Calculated properties

Calculations on Al on Sn's site next to Ta on Sn's site in rutile SnO2 [P42/mnm] (charge 0, atom: Ta with 6 O at 1.95 to 2.07 Å, part of the defect) with r2SCAN ΔSCF (remark: such values missed their lab check, which had only other elements; the frozen core may make Ta's shifts 10 to 20% too large) yield a Ta 4f XPS chemical shift vs. Ta on the Sn site (q = +1) of -0.45 eV, an initial-state term of ΔEB(Ta 4f) (reference: Ta on the Sn site, defect charge +1) of -0.48 eV and a final-state component of the Ta 4f CLS (vs. Ta_Sn with q = +1) of 0.03 eV.
Calculations on the aqueous cleavage of the Si-As bond of Si(OH)3-AsH2 (a cluster model of arsenic-doped silicon) by HF (3 further explicit waters, etchant at 1 mol/L, associative path) with r2SCAN-D4/SMD//B3LYP-D4 (remark: this method missed its lab check; in ωB97M-V/SMD it lies below a neighboring minimum, so is no barrier from that side) yield a ΔG(separated reactants → TS3) at 25 °C with 2 H transfers in TS3 of 16.8 kJ/mol.
Calculations on the reaction GaF(OH)2(g) + e⁻ → Ga(OH)2⁻(g) + F(g) with CCSD(T)//ωB97X-D3(BJ) (remark: not checked against measurements) yield a reaction threshold energy from thermochemistry at 0 K of 3.35 eV.
Calculations on the process SiH4(g) + e⁻ → SiH3(g) + H⁺(g) + 2e⁻ with B2GP-PLYP-D3(BJ)//ωB97X-D3(BJ) (remark: not checked against measurements) yield a reaction threshold energy from thermochemistry at 0 K of 17.39 eV.
Calculations on an O atom (bonded to 1 Al at 1.88 Å and 2 Hf at 2.05 to 2.16 Å; 2.8 Å from the defect's centre; 1.7 Å into the amorphous HfO2 from the interface) at an O vacancy (charge +2; 3.1 Å into the amorphous HfO2 from the interface) in a stack of a-HfO2 on a-Al2O3 with HSE06 ΔSCF (remark: atoms' shifts narrowly missed their lab check; one small model of the interface) yield a core-level shift (CLS) of O 1s from its mean binding energy inside the pristine (defect-free) amorphous HfO2 of 1.35 eV.
Calculations on the band of the Si-Si stretch of SiH2 bonded to two Si (mixed with the motion of the slab's own bonds; the lower in wavenumber of 2 such; one mode per cell) at the reacting site after the step SiH2(g) → SiH2* (at the two atoms of one dimer (bare Si and bare Si)) on clean Si(001)-(2×1) surface (2.4 nm² surface cell) with PBEsol (remark: the product may have lower forms) yield a ⟨d⟩ of the stretching bonds of 2.329 Å.
Calculations on the first transition state in the aqueous cleavage of the Si-N bond of SiH3-NHSiH3 (a cluster model of hydrogen-rich nitride or polysilazane) by HF with H3O⁺ (3 further explicit waters, etchant at 1 mol/L, its parts already together, associative path; at this point: Si-F forms and H transfer) with ωB97M-V/SMD//B3LYP-D4 yield a Wiberg bond index (WBI) for the Si-N bond to the departing group of 0.54, an IAO-derived charge of the silicon center of 0.92 e, an IAO charge q(N) of the leaving atom of -0.94 e and a Wiberg bond index (WBI) for the incipient Si–F bond of 0.19.
Calculations on N2_ads on molybdenum (111) with rev-vdW-DF2 (remark: this method missed its lab check) yield an Ead (negative = bound) of -1.41 eV and a formation energy with NH3(g) and H2(g) as reference states of 0.28 eV.
With r2SCAN, we obtain for interstitial Zn in Cu2O [Pn-3m] (remark: the spin is unsure; a lower state may be missing) a number of unpaired electrons (q = +1) of 1, a number of unpaired electrons (q = 0) of 0.0 and a Zn site-projected magnetic moment inside the PAW augmentation sphere, defect charge +1 of 0.12 Bohr magnetons.
With r2SCAN+rVV10, we obtain for a top Mg atom (originally bonded to 5 O) carrying 2 Me2amd (the surface has 2 H on its O atoms; Me2amd = N,N'-dimethylacetamidinate) on MgO (100) surface, no adsorbates (1.41 nm² supercell) (remark: a state may be metastable) a Bader charge of the Mg atom of 1.73 e, an overall QTAIM (Bader) charge of the ligands of -1.81 e, a distance the Mg atom is displaced outwards of 2.07 Å, a shortest Mg–surface bond length of 1.95 Å and a number of surface atoms still bonded to the Mg atom of 1.
With r2SCAN, we obtain for ScNiSn [Pnma, #62] (b is the shortest and c the longest lattice vector) a unit-cell parameter a of 6.672 Å, a unit-cell parameter b of 4.348 Å and a length of lattice vector c of 7.442 Å. As measured, ScNiSn (Pnma) has a = 6.625, b = 4.333, c = 7.536 Å (diffraction, on the paper's own axes).
Calculations on a C atom (in C11H24HfN3; bonded to H, 2 C and Hf; one of 5 alike) of reacted HfCp(NMe2)3 (turned into C11H24HfN3 (with H from the slab, on O)) on hydroxylated m-ZrO2(-111) slab with 4.5 bridge-bonded OH per nm² of surface (areal coverage of 0.75 per square nanometer) with r2SCAN ΔSCF on r2SCAN+rVV10 geometries (remark: not checked against measurements; other products may be lower) yield a C 1s binding energy shift relative to C bonded to H, 2 C and Hf in gas-phase HfCp(NMe2)3 of -0.20 eV, an initial-state part of the C 1s shift (relative to C bonded to H, 2 C and Hf in gaseous HfCp(NMe2)3) of 0.55 eV and a final-state (screening) part of the C 1s shift (relative to C bonded to H, 2 C and Hf in gaseous HfCp(NMe2)3) of -0.75 eV.
Calculations on gaseous MoOBr4 (name: tetrabromooxomolybdenum) with binary-encounter-Bethe (BEB) theory on Hartree-Fock orbitals with an ωB97M-V threshold (remark: not checked against measurements; Hartree-Fock's electronic state may differ from DFT's) yield a total electron-impact ionization cross section Q_ion(12 eV) of 0.534 Å², a total electron-impact ionization cross section Q_ion(15 eV) of 3.12 Å², a total electron-impact ionization cross section Q_ion(20 eV) of 8.06 Å², a total electron-impact ionization cross section Q_ion(30 eV) of 14.3 Å², a total electron-impact ionization cross section Q_ion(50 eV) of 18.9 Å² and a total electron-impact ionization cross section Q_ion(70 eV) of 19.6 Å².
With r2SCAN+rVV10, we obtain for one NO molecule in densified glassy SiO2 (in the ring of 7 Si and 7 O forming one cell's limiting constriction, whose centre lies 1.9 Å from the nearest atom of the undistorted network, shortest contact 2.23 Å for N···O) (remark: the glass is a bond-switching model; the search can miss sites where the gas takes an electron or reacts; a lower path may be missing) a length of the diffusive jump over the energy barrier of 4.7 Å, a net displacement of the most displaced host atom in the barrier-crossing event of 0.3 Å, an energy barrier for that single jump from its higher-energy side at coarser settings of 1.26 eV and a single-hop migration barrier from the deeper site (coarser settings) of 1.69 eV.
With r2SCAN ΔSCF, we obtain for an In atom (with a share of the trapped electrons; neighbours O at 2.17, 2.18, 2.21 and 2.52 Å; nearest metal Zn at 2.73 Å; 3.26 Å from the defect) at interstitial H (charge -1; as a hydroxyl; nearest metals Zn at 2.3 Å, In at 2.6 Å, In at 2.8 Å, Zn at 2.9 Å and In at 2.9 Å) in amorphous oxide with a metal composition of In:Ga:Zn = 5:1:6 (remark: not checked against measurements; a learned potential made the glass; it may ionize in a larger cell; metals trap two of the electrons, and in HSE06 such forms are almost never as stable as charge +1; without the cell's charged background, about 0.2 eV higher per unit of positive charge) a XPS chemical shift ΔEb of the In 3d level relative to its mean in the defect-free film of -0.64 eV.
With PBE0-D3(BJ)//ωB97X-D3(BJ), we obtain for the gas-phase ligand-exchange reaction BBr3 + BH3 → BHBr2 + BH2Br (remark: not checked against measurements) a ΔH_rxn at 298 K of -28.1 kJ/mol.